DFT results

HfNi₁₂Zn₃ (space group P4/mmm, tetragonal) by r2SCAN → width of the hyperbolic range of photon energy 0.00 eV, chroma C* 4, lightness L* 82, redness a* 2, yellowness b* 3, least plasma energy over polarisations 2.44 eV
ScGe2 (space group Cmcm), no spin by r2SCAN → formation energy -0.57 eV per atom
FeCoB2 (space group P21/m), (210) surface by r2SCAN → surface energy 2.13 J/m²
MgGeO3 (space group P21/c), temperature: 300 by Boltzmann equation in PET-MAD, on a structure that the potential relaxed and DFT didn't → mean lattice thermal conductivity at 300 K by the Boltzmann equation in a learned potential 7.95 W/(m K), lattice thermal conductivity in its best direction at 300 K by the Boltzmann equation in a learned potential 10.36 W/(m K), lattice thermal conductivity in its worst direction at 300 K by the Boltzmann equation in a learned potential 6.29 W/(m K), ratio of the best direction's lattice thermal conductivity to the worst's at 300 K by the Boltzmann equation in a learned potential 1.65, mean lattice thermal conductivity with one isotope of each element at 300 K by the Boltzmann equation in a learned potential 8.08 W/(m K), mean width of the phonons, as a share of their frequency, at 300 K by the Boltzmann equation in a learned potential 1.31 %
Mn2Co4NiSiB2 (space group P4/mbm) by PBEsol → phonon-limited resistivity at 300 K along the best direction 18.67 μΩ cm, mean spin polarisation of a current that phonons alone scatter 70 %, size of the mean spin polarisation of a current that phonons alone scatter 70 %, largest spin polarisation along any direction of a current that phonons alone scatter 83 %
(100) cristobalite-type boron phosphate surface by r2SCAN → surface energy 0.81 J/m²
K₂HgSnSe₄ (space group I-42m, tetragonal) by perturbation theory (r2SCAN) → electronic permittivity, as AMSET was given it 5.7
NaGaTe₂ (space group I4/mcm, tetragonal) by r2SCANh → static dielectric constant 17.0
PbFCl-type barium fluorochloride by the Bethe-Salpeter equation for an X-ray absorption spectrum (on r2SCAN's bands) → cross-section at the first peak of the F K edge by the Bethe-Salpeter equation 2.35 Mb
Bi₆GaO₁₂ (space group R-3, rhombohedral) by Meep, on r2SCAN → wire-grid extinction ratio at 365 nm 6.7 dB, wire-grid transmittance at 365 nm 84 %
CdBe4Te5 (space group I-4m2) by r2SCAN → theoretical Kane energy of the transition across the least direct gap 0.07 eV
Zr₅Sn₃O (space group P6₃/mcm, hexagonal), NSP calculation by r2SCAN → volume 19.8 Å³ per atom
ZnGaAsS (space group R3m) by r2SCAN+rVV10 → density 4.78 g/cm³, cohesive energy 3.38 eV/atom
(010) Cd₃Se₂S surface (space group Cc, monoclinic) by r2SCAN+rVV10 → ionization energy 6.04 eV
enargite-type copper thiophosphate by MPB, on r2SCAN with the gap of HSE06 → least pitch of two waveguides at 1550 nm 1334 nm
Cu2Te (space group C2/m) by r2SCAN+rVV10 → formation energy -0.05 eV per atom; vs lab value: Cu2Te (phase not stated): formation enthalpy = -41.8 kJ/mol, or -0.144 eV/atom (298.15 K)
ZrNi2Be3 (space group P6/mmm) by r2SCAN+rVV10, from the optical spectrum → plasma energy of the free electrons 4.85 eV
kyawthuite (bismuth antimonate) by HSE06 with independent particles → Abbe number on HSE06's bands 28.6, electronic permittivity by independent particles on HSE06's bands 4.46
LiZn₃Ga (space group Cmcm, orthorhombic) by r2SCAN → volume 15.1 Å³ per atom
Th₂CoC (space group Cmcm, orthorhombic) by r2SCAN → volume 19.8 Å³ per atom
CaSn₄Te₅ (space group I4/mmm, tetragonal) by r2SCAN+rVV10 with independent particles and HSE06's gap → spread of the onset of absorption between polarisations 0.20 eV, electronic permittivity by independent particles 33.20, limiting solar efficiency of a film 500 nm thick 15.4 %, absorption coefficient at 589 nm 94.97 per μm
rock-salt hafnium carbide by r2SCAN → volume 12.5 Å³ per atom
Fe5Co (space group P4/mmm) by r2SCAN → formation energy -0.09 eV per atom
CuInCr₄S₈ (space group F-43m, cubic) by r2SCAN → largest atomic moment 2.70 μB, magnetisation 0.00 T, lead of parallel spins over the best other order -3 meV per magnetic atom; vs lab value: ordered moment = 2.54 μB (A-site ordered spinel (breathing pyrochlore), for Cr, 2 K, powder neutron diffraction)